DFT results

Calculations on Cl2HgSSb2Se (No. 8) ((100)-plane biaxial strain: +1%) with hybrid DFT (HSE06) yield a unit-cell parameter a of 15.01 Å, a cell length b of 3.961 Å, a lattice parameter c of 7.774 Å, a ρ_calc of 4.729 g/cc, an average nearest-neighbour interatomic distance of 2.747 Å and a smallest first-neighbour distance of mercury of 3.567 Å. Calculations on hexagonal diamond (C) with CHGNet 0.3.0 (machine-learned potential) yield an elastic tensor component C44 of 160.8 GPa, a Poisson's ratio (Hill) of 0.253, an empirical Vickers hardness estimate of 30.64 GPa, a vL (polycrystal) of 13.27 km/s, a S-wave velocity of the polycrystalline material of 7.633 km/s and a ΘD (elastic) of 1411 K. In the lab, C (Fd-3m) shows a Debye temperature of 2230 K (compiled low-temperature limit). In the lab, C (diamond, Fd-3m) shows a Poisson's ratio of 0.07 (CVD), a Vickers hardness of 100 GPa (microhardness), a longitudinal speed of sound of 18000 m/s and a transverse speed of sound of 12.8 km/s. Calculations on B2 RuTi (No. 221) with AM05 yield an elastic tensor component C44 of 94.51 GPa, a Poisson's ratio (Hill) of 0.286, a vL (polycrystal) of 6.703 km/s, a S-wave velocity of the polycrystalline material of 3.666 km/s and a ΘD (elastic) of 504.3 K. Calculations on Ca2S3Zn (No. 164) with hybrid DFT (HSE06) yield a CBM effective mass of 0.45 m_e. Calculations on Pt5NiZn4 (P4/mmm) with WC yield a net magnetization of 0.09 μB per atom. With SG4, we obtain for HgMg2PbTe4 (No. 12) a calculated energy band gap of 0.00 eV. Calculations on AlCoRuTa (No. 47) with PBEsol+SOC yield an electronic DOS in a window of about ±0.2 eV centered on the Fermi energy of 0.644 states/eV per atom, a maximum local spin moment of 0.556 μB and a largest absolute orbital contribution to an atom's magnetic moment of 0.029 μB. With MACE-MPA-0 (machine-learned potential), we obtain for HfRu2NiGe2 (P-4m2) an elastic tensor component C11 of 193.4 GPa, an elastic tensor component C12 of 182.5 GPa, an elastic tensor component C13 of 101.6 GPa, an elastic tensor component C33 of 331.2 GPa and an elastic tensor component C44 of -4.16 GPa. With SevenNet-l3i5+D3(BJ) (machine-learned potential), we obtain for AlGaTe2 (No. 8) ((001)-plane biaxial strain: +3%) a volume per atom of 31.6 Å3/atom. With DFT (PBE), we obtain for Ag2In2La5Ni2 (No. 55) a net magnetization of 0.00 μB per atom. With vdW-DF3-opt2, we obtain for B2N3Sb (No. 176) an electronic DOS in a window of about ±0.4 eV centered on the Fermi energy of 0.490 states/eV per atom. With DFT (r2SCAN), we obtain for AlAuNb6 (No. 200) a volume per atom of 17.6 Å3/atom. Calculations on FeMnV (No. 129) with LAK (remark: doubtful) yield a ΔEf of -0.10 eV atom⁻¹. Calculations on CoGeHf (No. 62) with DFT (r2SCAN) yield a volume per atom of 14.9 Å3/atom. With DFT (r2SCAN), we obtain for AsB4NP2 (No. 6) (remark: without LO-TO splitting) a highest Γ-point phonon frequency of 890 cm^-1. Calculations on O4SiZn2-V (No. 74) ((001)-plane biaxial strain: +3%) with hybrid DFT (HSE06) yield a volume per atom of 10.2 Å3/atom. In the lab, unstrained O4SiZn2 (Imma) shows a volume of 9.90 Å³/atom (diffraction). With vdW-DF, we obtain for Ag6BrO5P (No. 216) an electronic DOS in a window of about ±0.4 eV centered on the Fermi energy of 0.471 states/eV per atom. Calculations on Bi2SSc4Se (No. 119) (same cell size and shape as In4Bi2SeS) with rev-vdW-DF2 yield an electronic DOS in a window of about ±0.2 eV centered on the Fermi energy of 0.696 states/eV per atom. With DFT-LDA, we obtain for Sc9Al3N2 (P-3m1) (+3% biaxial strain in the (0001) plane) an electronic DOS in a window of about ±0.4 eV centered on the Fermi energy of 0.819 states/eV per atom. With evGW@r2SCAN, we obtain for BrInO (No. 59) (same cell size and shape as TlOBr) a calculated energy band gap of 4.22 eV. Calculations on Ga4NP2As (Cm) (-3% uniaxial strain along [001]) with DFT (PBEsol) yield a calculated energy band gap of 0.00 eV. With PET-OMat-S (machine-learned potential), we obtain for ScNbZr6 (P-6m2) a bulk elastic modulus of 92 GPa. Calculations on SrAg2AuGa4 (I4/mmm) with DFT (r2SCAN) yield an electronic DOS in a window of about ±0.4 eV centered on the Fermi energy of 0.385 states/eV per atom. With DFT (PBEsol), we obtain for CoNiP4V2 (No. 164) a volume per atom of 12.4 Å3/atom. Calculations on SrCaZrVO6 (F-43m) with DFT (r2SCAN) yield a net magnetization of 0.10 μB per atom. With r2SCAN+D3(BJ), we obtain for InS3Si (No. 162) (under uniaxial strain of +3% in the [1-100] direction, other dimensions fixed) a strain energy per atom of 7.273 meV/atom and a longitudinal stress in uniaxial tension (+) or compression (−) of 3.509 GPa. Calculations on MnO3Zr (No. 161) with LDA+U yield a net magnetization of 0.00 μB per atom. Calculations on Cu5NiRh2 (No. 47) with PET-OMat-S (machine-learned potential) yield a lowest optical-branch frequency at the BZ center (negative for an imaginary mode) of 90.35 cm^-1. Calculations on AlLu4Mg3 (No. 123) with DFT (r2SCAN) yield a bulk elastic modulus of 53 GPa. With BLYP, we obtain for CsInBiH (P3m1) a volume per atom of 38.0 Å3/atom. With DFT (PBEsol), we obtain for Ni7Pt (No. 65) a ΔEf of -0.03 eV atom⁻¹. Calculations on AsB4BiSb2 (No. 38) ((001)-plane biaxial strain: +0.8%) with GW (G₀W₀@HSE06) yield a calculated energy band gap of 1.06 eV.